Computed values

Within r²SCAN+rVV10, MnSe (manganese selenide) (No. 166) is found to have a computed VBM–CBM gap of 1.43 eV. In the lab, MnSe (NaCl type, Fm-3m) shows a band gap of 2.5 eV.

Within DFT-PBEsol, BiCuO$_2$ (No. 71) is found to have a computed VBM–CBM gap of 0.58 eV.

AgCs$_2$SbF$_6$ (No. 225) (in the Cs$_2$KSbF$_6$ lattice) was studied in DFT-HSE06, where its computed VBM–CBM gap equals 3.64 eV.

Ta$_3$Hf$_2$Cr$_3$C$_8$ (No. 10) (ε_[001] = +1.5%, uniaxial) was studied in HISS, where its computed VBM–CBM gap equals 0.00 eV.

TaTi2 (P63/mmc) was studied in DFT-HSE06, where its computed VBM–CBM gap equals 0.00 eV.

Within rev-vdW-DF2, AgScCs$_2$F$_6$ (No. 225) is found to have a computed VBM–CBM gap of 3.55 eV.

Within WC, D019 GaFe$_3$ (under biaxial strain of +3% in the (0001) plane) is found to have a computed VBM–CBM gap of 0.00 eV.

Within DFT-PBEsol, SnHgBa (No. 194) is found to have a computed VBM–CBM gap of 0.00 eV.

Within DFT (LDA), MnH2 (No. 139) (at 10 GPa) (remark: not the ground state) is found to have a computed VBM–CBM gap of 0.00 eV.

Within DFT-r2SCAN, Sn$_3$Al$_5$ (No. 123) is found to have a computed VBM–CBM gap of 0.00 eV.

Within DFT-HSE06, In$_4$Se$_3$ (tetraindium triselenide) (No. 58) (+5.4% [010]/[001] shear strain) is found to have a computed VBM–CBM gap of 0.74 eV. Experiment gives unstrained In4Se3 (orthorhombic, Pnnm) a band gap of 0.64 eV (direct).

ordered Sr$_{0.5}$Ca$_{0.5}$SO$_4$ (No. 148) was studied in DFT-HSE06, where its computed VBM–CBM gap equals 8.13 eV.

Y3Ga2Al2N7 (R3m) was studied in DFT-r2SCAN, where its computed VBM–CBM gap equals 0.84 eV.

PbCu3O4 (Pc) was studied in DFT-r2SCAN, where its computed VBM–CBM gap equals 0.00 eV.

Sn3Sb2Se6 (P-31m) (+0.75% shear strain between [11-20] and [0001]) was studied in DFT-HSE06, where its computed VBM–CBM gap equals 0.00 eV.

SiGe$_4$C$_3$ (No. 121) ((100) biaxial strain, ε$_∥$ = +4.5%, ε$_⊥$ = 0) was studied in vdW-DF (remark: doubtful: the gap is so narrow that the bands may be crossed or inverted), where its computed VBM–CBM gap equals 0.02 eV.

Nb3Co2NiSi3 (P3m1) was studied in DFT (LDA), where its computed VBM–CBM gap equals 0.00 eV.

Within TM, Sr$_3$Ga$_3$Ge$_2$TaO$_{14}$ (No. 150) (under biaxial strain of +2% in the (0001) plane) is found to have a computed VBM–CBM gap of 3.56 eV.

Rh$_2$USi$_2$ (No. 139) (under biaxial strain of +3.6% in the (110) plane) was studied in HSEsol, where its computed VBM–CBM gap equals 0.00 eV.

In$_4$Sr$_3$O$_9$ (No. 155) was studied in EV93, where its computed VBM–CBM gap equals 2.11 eV.

Within DD-PBE0, PAt3 (R-3) is found to have a computed VBM–CBM gap of 1.72 eV.

Within B3LYP, LuSiO (No. 166) (+2.25% [11-20]/[1-100] shear strain) is found to have a computed VBM–CBM gap of 1.80 eV.

Within HSE06+D3(BJ), ordered Cd$_{0.375}$Hg$_{0.625}$O (No. 1) is found to have a computed VBM–CBM gap of 1.58 eV.

ordered SnS$_{0.75}$Se$_{0.25}$ (No. 38) (at a pressure of 3 GPa) was studied in PBE0, where its computed VBM–CBM gap equals 0.87 eV. As measured, SnS0.75Se0.25 (alloy, orthorhombic, Pnma) has a smallest direct gap of 1.2 eV (film, UV-Vis transmission).